{"formula": "SrTh4V6O24", "sg": "C2", "case": "temperature: 300", "xc": "HSE06 hybrid DFT", "highest principal lattice thermal conductivity at 300 K from the Peierls–Boltzmann equation with the HSE06 hybrid functional [W/m-K]": 2.81, "orientation-averaged phonon thermal conductivity at 300 K excluding phonon-isotope scattering (BTE with the HSE06 hybrid functional) [W/m-K]": 2.25, "relative weight of the four-phonon channel in the scattering of phonons that carry heat, from HSE06-based Boltzmann transport at 300 K [%]": 4.3, "phonon mean free path at which the normalized cumulative κ_L reaches 0.5 (BTE with HSE06, T = 300 K) [nm]": 27.9, "aa component of the lattice thermal conductivity tensor at 300 K (phonon Boltzmann equation, DFT-HSE06) [W/m-K]": 2.80, "κ_L along b at 300 K (BTE, HSE06) [W/m-K]": 1.90}
{"formula": "Mg2TaN2", "sg": "P6_3/mmc, #194", "case": "spin-orbit: if heavy", "xc": "Ziman's formula (on r2SCAN's electron-phonon coupling, with PBEsol's spin-orbit correction)", "temperature coefficient of the phonon-limited resistivity at 300 K (r2SCAN, with any spin-orbit correction) [% per K]": 0.434}
{"formula": "CaYC2", "sg": "Cm, #8", "xc": "a learned potential, on a structure that the potential relaxed and DFT didn't", "mean atomic volume of the structure optimised with a machine-learned potential and not with DFT [Å³ per atom]": 20.21, "E_f (MLIP energy and geometry, not DFT-relaxed) [eV per atom]": -0.153, "ΔE_MLIP vs. competing phases (MLIP-relaxed, not DFT-relaxed) [meV/atom]": 192}
{"formula": "SmNiB4", "sg": "Pbam, #55", "case": "(041)-oriented surface, spin-unpolarized", "xc": "r2SCAN meta-GGA", "work function φ [eV]": 3.67}
{"formula": "MgZnS2", "sg": "I-42d, #122", "xc": "HSE06 hybrid DFT", "calculated direct band gap [eV]": 3.88, "volumetric mass density [g/cc]": 2.99, "signed distance to the hull of all other phases (positive above) [meV/atom]": 19}
{"formula": "MoTe3O9", "sg": "P31c, #159", "case": "(10-10)-oriented surface", "xc": "r2SCAN+rVV10", "surface energy γ [J m⁻²]": 0.61}
{"formula": "Ni2GaSi2", "sg": "P6_3/mmc, #194", "xc": "r2SCAN meta-GGA", "formation energy [eV per atom]": -0.36}
{"formula": "AcP", "sg": "Fm-3m", "case": "temperature: 300", "xc": "Boltzmann equation in r2SCAN+rVV10", "average lattice thermal conductivity at 300 K from the Boltzmann transport equation with r2SCAN [W/m-K]": 12.68, "lowest directional κ_L at 300 K (r2SCAN, phonon BTE) [W/m-K]": 12.68, "κ_L anisotropy (max/min) at 300 K from the r²SCAN phonon BTE": 1.00, "average relative linewidth ⟨Γ/ω⟩ at 300 K from the r2SCAN phonon Boltzmann equation [%]": 1.95, "proportion of κ_L due to wave-like phonon tunnelling at 300 K (Boltzmann equation, r2SCAN) [%]": 0.42}
{"formula": "TiNbRu2", "sg": "Cmmm, #65", "xc": "r2SCAN meta-GGA", "signed distance to the hull of all other phases (positive above) [meV/atom]": 40, "DOS(E_F) [per eV per atom]": 0.80}
{"formula": "Zr8N7", "sg": "C2/m, #12", "xc": "r2SCAN, for the best-conducting or the mean polarisation", "remark": "above a zero of ε1 at 3.63 eV that is too damped to count", "energy of the lowest-lying plasmon mode for the most conducting or the mean polarization [eV]": 15.15}
{"formula": "LiPtCu6", "sg": "Fm-3m", "case": "spin-orbit: if heavy", "xc": "the bands' velocities (r2SCAN, with PBEsol's spin-orbit correction)", "ħω_p (r²SCAN) [eV]": 5.22}
{"formula": "Mg2Ni3O8", "sg": "P6_3mc, #186", "xc": "r2SCAN+U", "volumetric mass density [g/cc]": 4.64}
{"formula": "Hf2IrPtSnBi", "sg": "Pmm2", "xc": "r2SCAN meta-GGA", "formation energy [eV per atom]": -0.89}
{"formula": "CaRuSi3", "sg": "I4mm, #107", "xc": "r2SCAN meta-GGA", "bulk modulus [GPa]": 111}
{"formula": "Zr3B4N", "sg": "P-6m2", "case": "(10-16) surface", "xc": "r2SCAN meta-GGA", "surface energy γ [J m⁻²]": 2.71}
{"formula": "NaCl-type ThP", "xc": "r2SCAN meta-GGA", "bulk modulus [GPa]": 117, "experimental value": "bulk modulus = 137 GPa (high-pressure X-ray diffraction)"}